DFT results

## antifluorite lithia
DFT-PBE results
remark: without LO-TO splitting
top zone-centre optical mode: 523 cm-1
lab value: highest zone-centre phonon = 520 cm⁻¹ (antifluorite, powder, Raman spectroscopy)

## δ-hafnium mononitride
DFT-PBEsol results
remark: without LO-TO splitting
top zone-centre optical mode: 503 cm-1

## Ga4As3Sb [I-42m]
DFT-PBEsol results
remark: without LO-TO splitting
top zone-centre optical mode: 257 cm-1

## CaAl2Si2-type BaMg2As2 [P-3m1]
DFT-PBEsol results
remark: without LO-TO splitting
top zone-centre optical mode: 265 cm-1

## 2H-SiC [P63mc]
PET-MAD-S 1.6+D3(BJ) (machine-learned potential) results
remark: without LO-TO splitting
top zone-centre optical mode: 835 cm-1
lab value: SiC (3-layer polytype, F-43m): highest zone-centre phonon = 795 cm⁻¹ (Raman)

## beta′-AgMg, +4.5% biaxial strain in the (001) plane, other dimensions held
DFT-PBEsol results
remark: without LO-TO splitting
top zone-centre optical mode: 174 cm-1

## wurtzite ZnTe [P63mc]
DFT-PBEsol results
remark: without LO-TO splitting
top zone-centre optical mode: 184 cm-1
lab value: ZnTe (F-43m): highest zone-centre phonon = 176.8 cm⁻¹ (inelastic neutron scattering at room temperature)

## Li2MgO2 [P-3m1]
MACE-MPA-0+D3(BJ) (machine-learned potential) results
remark: without LO-TO splitting
top zone-centre optical mode: 586 cm-1

## CsCl-type AgLi [Pm-3m], -1% biaxial strain in the (110) plane
DFT-PBEsol results
remark: without LO-TO splitting
top zone-centre optical mode: 358 cm-1

## MoWCSi [P3m1]
DFT-PBEsol results
remark: without LO-TO splitting
top zone-centre optical mode: 617 cm-1

## TaRuCo2 [P4/mmm]
DFT-PBE results
remark: without LO-TO splitting
top zone-centre optical mode: 232 cm-1

## Ru3Rh [P-6m2]
DFT (r2SCAN) results
remark: without LO-TO splitting
top zone-centre optical mode: 265 cm-1